- CdPdF4 (space group P21/c): DFT-r2SCAN density 6.16 g/cc, formation energy with respect to competing phases 21 meV/atom, energy of cohesion 3.38 eV per atom
- RuOF3 (space group No. 5): DFT-r2SCAN theoretical lowest direct bandgap 0.96 eV
- Mn3Cu4P3 (space group Cmcm): r2SCAN+rVV10 density 6.62 g/cc, formation energy with respect to competing phases 0 meV/atom, energy of cohesion 4.11 eV per atom, density of states at the Fermi energy 0.17 per eV per atom
- CsAgCl2 (space group I-4m2): DFT-HSE06 mean atomic volume 31.7 Å3/atom [experiment: CsAgCl2 (Cmcm): volume = 29.84 Å³/atom (diffraction)]
- MgIn3 (space group No. 221): the RPA on formation and cohesion (on PBEsol's orbitals) RPA cohesive energy 2.17 eV per atom
- bismuth metasilicate (Bi2SiO5) (space group No. 39), nonmagnetic calculation: DFT-r2SCAN density 7.89 g/cc, energy of cohesion 4.90 eV per atom
- potassium hexafluoroplumbate(IV) (K2PbF6) (space group No. 14): r2SCAN+rVV10 density 4.33 g/cc, energy of cohesion 3.78 eV per atom
- TlSr2TaO6 (space group I4/m): r2SCANh net magnetization 0.00 Bohr magnetons per atom
- BiAl2SbO6 (space group No. 146): r2SCAN+rVV10 formation energy per atom -2.37 eV per atom
- K3AlTe3 (space group No. 14): r2SCAN+rVV10 mean atomic volume 36.9 Å3/atom
- O3-cobalt(IV) oxide: r2SCAN+rVV10 maximum magnetic moment on an individual atom 0.86 Bohr magnetons, magnetisation μ0M 0.00 T, lowest energy among non-FM spin configurations, referenced to FM -33 meV per magnetic atom
- B4 magnesium monosulfide: DFT-HSE06 theoretical bandgap 4.57 eV